NaCl-type yttrium monoselenide, uniaxially strained by -1.6% along [001]
functional: M06-SX
volume per atom: 23.5 A^3/atom
measured: unstrained YSe (Fm-3m): volume = 23.19 Å³/atom (diffraction)

CaIrO3-type gallium oxide in #63
functional: PBEsol
lowest q = 0 optical phonon frequency ν_opt (minus sign if imaginary): -52.13 1/cm
direction-averaged optical dielectric constant: 5.106
directionally averaged long-wavelength refractive index: 2.260
measured: Ga2O3 (β, C2/m): electronic permittivity = 3.53, refractive index = 1.89

CoAl5 in #123
functional: r2SCAN
volume per atom: 14.4 A^3/atom

NbSn2S6 in C2/m, -1.5% uniaxial strain along [001]
functional: HSE06+D3(BJ)
calculated bandgap energy: 0.00 eV

SrPt2GaAl in #119
functional: r2SCAN
calculated bandgap energy: 0.00 eV

TaNb2Mo3 in #10, -0.5% equibiaxial strain in (001)
functional: PBEsol
volume per atom: 16.2 A^3/atom

Cd5Zn2Se3Te4 in #160, +2.25% [1-100]/[11-20] shear strain
functional: PBEsol
E(ε) − E(0): 0.915 meV per atom
shear component of the stress tensor: 0.433 GPa

TaNiGe in #189
functional: SevenNet-0 (machine-learned potential)
remark: without LO-TO splitting
highest-frequency Γ mode without LO–TO splitting: 246 1/cm

IrSeF in #156
functional: PET-MAD-S 1.6+D3(BJ) (machine-learned potential)
Hill-averaged shear modulus G_H: 28.43 GPa
Hill Young's modulus E_H: 72.78 GPa
elastic stiffness c11: 161.7 GPa
elastic stiffness c12: 66.29 GPa
elastic stiffness c13: 31.05 GPa
elastic stiffness c33: 42.57 GPa

Zr2CoAs2 in #194
functional: optB88-vdW
remark: doubtful
near-E_F spin polarization: -26.71 %

RhCo2Ni9 in #123
functional: r2SCAN
magnetic moment: 0.93 Bohr magnetons per atom

Sn3Si2 in #166, at p = 2 GPa
functional: GFN1-xTB (tight binding)
volume per atom: 27.8 A^3/atom